## LiAg₃Ge₂O₆ (P2₁)
PBEsol results
shear modulus (Hill average): 19.79 GPa
Young's modulus (Hill average): 54.80 GPa
highest zone-centre vibration of the computed cell: 778.3 cm⁻¹
Poisson's ratio (Hill average): 0.384
longitudinal speed of sound in a polycrystal: 4.207 km/s
transverse speed of sound in a polycrystal: 1.823 km/s

## Nb₂Ir₃ (Immm)
r²SCAN results
volume: 15.6 Å³/atom

## HfTi₂WN₄ (Pmm2)
r²SCAN results
volume: 10.1 Å³/atom

## HfCu2 (P6/mmm), +0.75% biaxial strain in the (0001) plane
HSEsol results
lowest optical phonon at the zone centre (negative if imaginary): 114.9 cm⁻¹

## Ti₂GeC (R3m)
HSE06 results
theoretical band gap: 0.00 eV
measured: Ti2GeC (P63/mmc): band gap 0 eV (a metal, no gap)

## In₇As₂Sb₅ (R3m), +1.5% [112̄0] uniaxial strain, lateral dimensions fixed
PBEsol results
energy relative to the unstrained cell: 1.689 meV/atom
uniaxial stress, positive in tension: 1.082 GPa

## Li₂Sc₂STe₃ (C2)
r²SCAN results
lowest optical phonon at the zone centre (negative if imaginary): 52.05 cm⁻¹
mean electronic relative permittivity: 5.278
long-wavelength refractive index (mean over directions): 2.297

## ScNbO₄ (C2/m)
HSE06 results
theoretical band gap: 4.82 eV
measured: ScNbO4 (P2/c): optical gap 4.8 eV (from a fit with excitons, not a Tauc plot, at room temperature, by diffuse reflectance, on a powder)

## RbTlGe2Cl6 (R3)
r²SCAN results
remark: doubtful: it relaxed to a cell whose proportions differ from the given one's by over 8%
elastic Debye temperature: 85.68 K

## TaCo₂In (Fm3̄m)
r²SCAN results
density: 11.97 g/cm³
mean distance to the nearest neighbour: 2.651 Å
lattice constant a: 6.123 Å
mean distance from the Co site to its 8 nearest neighbours: 2.651 Å

## Sn₂Pt₂S₆TeSe (Cm)
MS1 results
theoretical smallest direct gap: 1.390 eV

## YAlO₃ (P3m1), under biaxial strain of -3% in the (0001) plane
LDA results
theoretical smallest direct gap: 3.421 eV

## Zr₃Sc₂Zn (P4/mmm)
HSE06 results
lowest optical phonon at the zone centre (negative if imaginary): 76.70 cm⁻¹

## NbV₂Au₃ (P4/mmm), at the lattice parameters of NbV₂Rh₃
SCAN results
density of states within about 0.2 eV of the Fermi level: 0.783 states/eV per atom

## SnMg₃O₄ (P4̄m2)
r²SCAN results
energy of formation: -2.26 eV/atom

## BaB₂GeO₆ (R3̄)
PBEsol results
lowest optical phonon at the zone centre (negative if imaginary): 99.94 cm⁻¹
mean electronic relative permittivity: 3.353
long-wavelength refractive index (mean over directions): 1.831
birefringence (extraordinary less ordinary index): -0.111

## YTiAl (P4/nmm)
PBEsol results
remark: without LO-TO splitting
top optical phonon: 287 cm-1

## 1T-ZrTe2 (P-3m1)
rVV10 results
volume: 31.3 Å³/atom

## ScS (P6₃/mmc)
r²SCAN results
lowest optical phonon at the zone centre (negative if imaginary): 207.9 cm⁻¹

## K₂PtH₄ (I4/mmm)
PBEsol results
theoretical band gap: 2.60 eV

## PdNiGe (P4/nmm), -1% uniaxial strain along [001]
PBEsol results
phonon-limited resistivity at 300 K: 11.4 μΩ cm

## Pb₂CdSnSe₄ (R3m)
PBE0+SOC results
theoretical band gap: 0.83 eV

## GaAl₃As₃Sb (P3m1), under biaxial strain of -2.4% in the (0001) plane
r²SCAN results
lowest optical phonon at the zone centre (negative if imaginary): 46.50 cm⁻¹

## Al₄NP₃ (Amm2)
PBEsol results
lattice constant a: 3.660 Å
lattice constant b: 7.384 Å
lattice constant c: 10.35 Å
density: 2.550 g/cm³
mean distance to the nearest neighbour: 2.143 Å
shortest distance from N to its first shell of neighbours: 1.970 Å